When Tl2Cr2O7 (P-1) is calculated with r2SCAN+rVV10, the E_f is -1.64 eV per atom.
When V₂H (Pn-3m) is calculated with r2SCAN meta-GGA, the E_f is 0.06 eV per atom.
We ran r2SCAN meta-GGA on YScS₂ (P-6m2) and found that its E_f is -2.18 eV per atom.
When BeThB2O6 (P21) is calculated with r2SCAN meta-GGA, the E_f is -3.12 eV per atom.
We ran DFT (PBEsol) on In(SH)S (Pmn2₁) and found that its E_f is -0.43 eV per atom.
We ran r2SCAN meta-GGA on LiTlCaO₃ (C2/m) and found that its E_f is -1.90 eV per atom.
When BaTeI (C2/m) is calculated with r2SCAN meta-GGA, the E_f is -1.77 eV per atom.
We ran r2SCAN meta-GGA on BiAsO3 (P41) and found that its E_f is -1.31 eV per atom.
When ZrNF (P2₁/c) is calculated with HSE06 hybrid DFT, the E_f is -2.71 eV per atom.
When AgIBr (P-1) is calculated with DFT-LDA, the E_f is -0.15 eV per atom.
When Rb₂Zn₄As₃H (P-3m1) is calculated with r2SCAN+D3, the E_f is -0.34 eV per atom.
When CaAc₃P₂Te₂ (R-3m) is calculated with r2SCAN meta-GGA, the E_f is -1.85 eV per atom.
We ran r2SCAN meta-GGA on TiMn₂B₄ (Immm) and found that its E_f is -0.71 eV per atom.
When Hg₂Zn₂(SO₄)₃ (Cc) is calculated with r2SCAN+rVV10, the E_f is -1.37 eV per atom.
We ran rev-vdW-DF2 on CdI2-type TiBr₂ and found that its E_f is -1.11 eV per atom. As measured, it has a formation enthalpy of -398 kJ/mol (CdI2 type).
When Bi₂WO₆ (Aea2) is calculated with r2SCAN meta-GGA, the E_f is -1.84 eV per atom. In experiments on Bi2WO6 (Pca21), the formation enthalpy is -1441 kJ/mol (oxide-melt solution calorimetry).
We ran r2SCAN+rVV10 on La5B2O2N4 (C2/m) and found that its E_f is -2.08 eV per atom.
When Rb₂Tl₃InCr₆O₂₄ (P-3) is calculated with r2SCAN+rVV10, the E_f is -1.73 eV per atom.
When CsIBr₂ (R-3m) is calculated with r2SCAN meta-GGA, the E_f is -1.12 eV per atom.
When Ca₂AlGe₂ (P4/mbm) is calculated with r2SCAN meta-GGA, the E_f is -0.57 eV per atom.
We ran r2SCAN+rVV10 on CsCuZnS₂ (I-4m2) and found that its E_f is -0.94 eV per atom.
We ran HSE06+D3 on NH4Hg2I3 (P-42m) and found that its E_f is -0.35 eV per atom.
When BeW2O7 (Pnn2) is calculated with r2SCAN meta-GGA, the E_f is -2.35 eV per atom.
When CuZn₂GaS₄ (Pmn2₁) is calculated with r2SCAN meta-GGA, the E_f is -0.84 eV per atom.
We ran r2SCAN+rVV10 on CsBrF₆ (R-3) and found that its E_f is -1.64 eV per atom.
When KAlSi (I4₁md) is calculated with r2SCAN meta-GGA, the E_f is 0.13 eV per atom.
We ran r2SCAN meta-GGA on Rb₂TiNF₃ (Imm2) and found that its E_f is -2.61 eV per atom.
When ScHf2C3 (I4/mmm) is calculated with r2SCAN meta-GGA, the E_f is -0.84 eV per atom.
We ran r2SCAN meta-GGA on Ru3Al2Ge3 (P-1) and found that its E_f is -0.46 eV per atom.
When ScCoSn (P6₃/mmc) is calculated with r2SCAN meta-GGA, the E_f is -0.41 eV per atom.
When alpha-LaB₃O₆ is calculated with r2SCAN meta-GGA, the E_f is -2.98 eV per atom.
We ran r2SCAN+rVV10 on RbTa₂O₂Cl₄ (Pmm2) and found that its E_f is -2.09 eV per atom.